First-principles data

DFT-r2SCAN run on Ba2AlRuO6 [Fm-3m] finished: theoretical band gap = 0.74 eV
DD-r²SCANH with spin-orbit coupling run on AgIn5Se8 [P-42m, No. 111] finished: theoretical band gap = 1.40 eV; vs experimental value: band gap 1.1 eV (polycrystal, UV-vis absorption edge)
DFT-HSE06 run on Cs2AgIrCl6 [Fm-3m, No. 225] finished: theoretical band gap = 2.18 eV
DFT-HSE06 run on LaScF6 [Fm-3m] finished: theoretical band gap = 9.30 eV
DD-r²SCANH with spin-orbit coupling run on La2Be2TiO7 [C2/c, No. 15] finished: theoretical band gap = 5.30 eV
GW (G0W0 from r²SCAN) run on Ca3As4 [Ibam, No. 72] finished: theoretical band gap = 0.70 eV
DFT-HSE06 run on PtBrCl [Cm, No. 8] finished: theoretical band gap = 2.26 eV
DFT-r2SCAN run on Li4(N3)Cl3 [C2/m, No. 12] finished: theoretical band gap = 4.82 eV
r²SCAN+U run on LiNiAlO3 [P3112, No. 151] finished: theoretical band gap = 3.99 eV
r²SCAN+rVV10 run on TlHgF2 [P4/nmm] finished: theoretical band gap = 1.98 eV
r²SCAN+rVV10 run on AuSBr7 [Cm, No. 8] finished: theoretical band gap = 0.84 eV
r²SCAN+rVV10 run on CsClF2 [R-3m, No. 166] finished: theoretical band gap = 4.00 eV
DFT-HSE06 run on tetragonal TlInTe2 [I4/mcm] finished: theoretical band gap = 1.15 eV; vs experimental value: band gap 0.86 eV (indirect)
r²SCAN+rVV10 run on antiperovskite Co3InN finished: theoretical band gap = 0.00 eV
DFT-HSE06 run on MgSnP2 [Pna21, No. 33] finished: theoretical band gap = 2.18 eV
DFT-HSE06 run on KAgSe [P4/nmm] finished: theoretical band gap = 1.39 eV